DFT results

We ran optB88-vdW on a neutral vacant Y site (VY) in ScInYGaN4 (No. 10) (32-atom supercell) and found that its calculated largest gap near E_F is 0.510 eV and its calculated occupied-unoccupied gap is 0.000 eV.

When Bi substituting for Sn in ZrSnTe4 (P-3m1) (1 in 4) is calculated with DFT-LDA (remark: doubtful: it includes the strain energy of another functional's geometry), the substitution energy is 0.37 eV.

We ran DFT-LDA on a sheet of Ta2Te (P4/nmm) (1 layer) and found that its work function is 4.08 eV.

When InGaSSe (No. 160) is calculated with SevenNet-0+D3(BJ) (machine-learned potential), the modulus of rigidity (Hill average) is 12.21 GPa, the isotropic Young's modulus in the Voigt–Reuss–Hill (VRH) scheme is 32.20 GPa, the second-order elastic constant C11 is 71.50 GPa, the second-order elastic constant C12 is 29.69 GPa, the second-order elastic constant C13 is 11.85 GPa and the second-order elastic constant C33 is 37.64 GPa.

We ran mBJ on a neutral N vacancy (site 2 of 4) in ScAl5N6 (R3) (24-atom cell) and found that its calculated largest gap near E_F is 1.674 eV and its calculated occupied-unoccupied gap is 0.543 eV.

We ran rSCAN on the (1 0 0) facet of Ga3AsSb2 (No. 119) (film 8.4 angstroms in thickness) and found that its calculated smallest direct gap is 0.660 eV.

We ran GGA-PBE on ZrTaS4 (No. 10) and found that its DOS within ~0.2 eV of E_F is 0.344 states/eV per atom.

We ran HSE06@PBE on a sheet of Ge2Sb2S5 (No. 164) (layer number N = 1) and found that its IP is 5.68 eV.

When a neutral vacant Y site (VY) (site 2 of 2) in Y2ScAlO6 (No. 146) (40-atom supercell) is calculated with HSE, the calculated largest gap near E_F is 4.780 eV, the calculated occupied-unoccupied gap is 1.072 eV, the net spin magnetisation per cell is 3 μ_B and the max. atomic spin moment m_s is 0.674 μ_B.

When the (1 0 0) facet of WGe2 (No. 139) (film 14.9 angstroms in thickness) is calculated with GGA-PBEsol, the surface energy σ is 2.18 J m⁻².

When Al3InP4 (P-43m) is calculated with CHGNet 0.3.0 (machine-learned potential), the bulk elastic modulus is 68 GPa.

When Ti2N2O (Cc) is calculated with MACE-MPA-0 (machine-learned potential), the modulus of rigidity (Hill average) is 90.82 GPa, the isotropic Young's modulus in the Voigt–Reuss–Hill (VRH) scheme is 236.8 GPa, the polycrystalline Poisson's ratio ν (Hill average) is 0.303, the longitudinal sound speed in the polycrystalline material is 8.596 km/s, the isotropic aggregate V_S is 4.566 km/s and the θ_D from the mean sound velocity is 690.4 K.

We ran HSE on a sheet of Bi2ScSbSe2Te4 (Pm) (1 layer) and found that its calculated smallest direct gap is 1.751 eV.

When BiI3-type VBr3 is calculated with HSE, the total magnetic moment per atom is 0.50 Bohr magnetons per atom.

We ran PBE+D3 on Pb on the In site (PbIn) (next to 1 Ga and 3 S) in In2Ga2SSe3 (No. 156) (12.5% Pb doping) (remark: doubtful: the moment doesn't fit the electron count, so bands are partly filled on this k-mesh) and found that its net spin magnetisation per cell is 0.707 μ_B and its max. atomic spin moment m_s is 0.167 μ_B.

When the (1 1 0) facet of B3 TiC (film 8.3 angstroms in thickness) is calculated with GGA-PBEsol, the average nearest-neighbor distance is 1.982 Å, the slab thickness between the outermost nuclei is 6.511 Å and the minimum atomic pair distance r_min is 1.963 Å.

When SrBiS2F (No. 129) is calculated with DFT-LDA, the calculated smallest direct gap is 0.646 eV. Measurements on SrBiS2F (P4/nmm) find an optical gap of 1.07 eV (at an unstated temperature, by optical absorption, on a powder).

When a neutral Te-on-Se antisite (TeSe) (site 4 of 4) in Pt3TeSSe4 (No. 8) (supercell size: 27 atoms, reference: pure elements) is calculated with PET-OMat-S (machine-learned potential) (remark: doubtful: it includes the strain energy of another functional's geometry), the E_form is 0.36 eV.

We ran rev-vdW-DF2 on a sheet of PbGeCTe (No. 160) (3-layer stack) and found that its cleavage energy E_cl is 0.55 J m⁻².

We ran HSE on the (11-20) facet of Pb2SeTe (No. 166) (film 9.0 angstroms in thickness) and found that its electron affinity χ is 3.60 eV.

We ran GGA-PBEsol on K2AgAs (No. 63) and found that its a-axis length is 9.952 Å, its unit-cell parameter b is 7.821 Å, its lattice parameter c is 5.964 Å, its density is 3.734 g/cc, its average nearest-neighbor distance is 2.954 Å and its average distance d_avg from Ag to the 2 nearest atoms is 2.520 Å.

When a sheet of BiSbSe2Te is calculated with PBE+D3, the calculated largest gap near E_F is 0.876 eV and the calculated occupied-unoccupied gap is 0.876 eV.

When the (0001) facet of Fe4CoNi2 (No. 166) (film 17.2 angstroms in thickness) is calculated with GGA-PBE, the DOS within ~0.2 eV of E_F is 1.054 states/eV per atom, the spin polarization around the Fermi energy is -64.12 % and the max. atomic spin moment m_s is 3.002 μ_B.

We ran GGA-PBE on a sheet of SbNbS4 (No. 10) (2-layer stack) and found that its DOS within ~0.2 eV of E_F is 0.178 states/eV per atom.

When Cs2MnH3F3 (No. 42) is calculated with revPBE (remark: doubtful), the m_e* is 2.34 m_e.

When Sn4AsP3 (No. 221) is calculated with SevenNet-0 (machine-learned potential), the bulk elastic modulus is 65 GPa.

When a neutral vacant O site (VO) (next to 1 Al) in In2GaAlO6 (No. 187) (supercell size: 30 atoms, reference: pure elements) is calculated with DFT-LDA (remark: doubtful: it includes the strain energy of another functional's geometry), the E_form is 5.24 eV.

When a neutral Ti vacancy (site 2 of 2) in HfTi3Si8 (Amm2) (36-atom cell) is calculated with vdW-DF-C09, the DOS within ~0.4 eV of E_F is 0.267 states/eV per atom.

We ran PET-OMat-S (machine-learned potential) on the (0 0 1) facet of TaAl12 (No. 204) (film 3.8 angstroms in thickness) and found that its surface energy σ is 1.15 J m⁻².

We ran GGA-PBEsol on S on the F site (SF) in fluorite CaF2 (1/16 substitution) and found that its net spin magnetisation per cell is 1 μ_B and its max. atomic spin moment m_s is 0.559 μ_B.

When a sheet of HfZrSe4 (C2/m) (1 layer) is calculated with PBE0@PBE, the electron affinity χ is 4.43 eV.

We ran GGA-PBEsol on NaAuTe (No. 194) and found that its a-axis length is 4.631 Å and its lattice parameter c is 8.403 Å. In the lab, NaAuTe (P63/mmc) shows a = 4.567, c = 8.483 Å (diffraction).